DFT results

| compound | space group | system | functional | V/N [Å3/atom] | lab value |
|---|---|---|---|---|---|
| CsBaBi | P4/nmm | - | HSE06 | 56 | - |
| MgLa2TiO6 | No. 148 | - | B3LYP | 12 | MgLa2TiO6 (P21/c): volume = 12.10 Å³/atom (diffraction) |
| Cd5SSe3Te | R3m | -1.2% uniaxial strain along [11-20] | Stillinger-Weber (force field) | 28 | - |
| BaMgC2O6 | No. 148 | - | HSEsol | 12 | BaMgC2O6 (R32): volume = 12.21 Å³/atom (diffraction) |
| VWCuPt | No. 47 | - | r2SCAN | 14 | - |
| Hf2CrIn | No. 123 | uniaxially strained by +2.4% along [100] | HSE06 | 19 | - |
| NbWS3Se | P3m1 | - | SCAN+rVV10 | 19 | - |
| Al3B2As5 | No. 160 | - | r2SCAN | 19 | - |